Simulation summary

## CdO3Pb (R-3)
DFT (r2SCAN) results
volume per atom: 14.0 Å³/atom

## CCe2Re2Si2 (C2/m)
DFT (r2SCAN) results
volume per atom: 18.2 Å³/atom

## CaLa2Sn2 (P4/mbm)
DFT (r2SCAN) results
volume per atom: 32.8 Å³/atom

## Ni6Rh2Zn (C2/m)
DFT (r2SCAN) results
volume per atom: 11.6 Å³/atom

## BaPt4Si4 (I4/m)
DFT (r2SCAN) results
volume per atom: 18.5 Å³/atom

## Ge2Mn2Tm (I4/mmm)
DFT (r2SCAN) results
volume per atom: 17.6 Å³/atom

## Ba2PdPt4Sb3 (P-4m2)
DFT (r2SCAN) results
volume per atom: 23.4 Å³/atom

## Na3Pu2ScTe6 (C2/m)
r²SCAN+rVV10 results
volume per atom: 31.1 Å³/atom

## Ni2Se6Ta (C2/m)
r²SCAN+rVV10 results
volume per atom: 20.5 Å³/atom

## GeLa2S5 (P2_1/c)
r²SCAN+rVV10 results
volume per atom: 25.6 Å³/atom
observed: volume 23.47 Å³/atom (diffraction)

## Ni2Mn3Ti(PO4)6 (P1)
r²SCAN+U results
volume per atom: 11.8 Å³/atom

## AuO6Pt2Zn (Cmmm)
DFT (r2SCAN) results
volume per atom: 11.6 Å³/atom

## Ag2Br8CsNb (P-1)
r²SCAN+rVV10 results
volume per atom: 33.3 Å³/atom

## YScIn2 (Cmmm)
DFT (r2SCAN) results
volume per atom: 24.4 Å³/atom

## CsCdI3 (C2/m)
r²SCAN+rVV10 results
volume per atom: 45.4 Å³/atom

## SrAl2Cl8 (strontium tetrachloroaluminate) (I4_1/acd)
r²SCAN+rVV10 results
volume per atom: 29.5 Å³/atom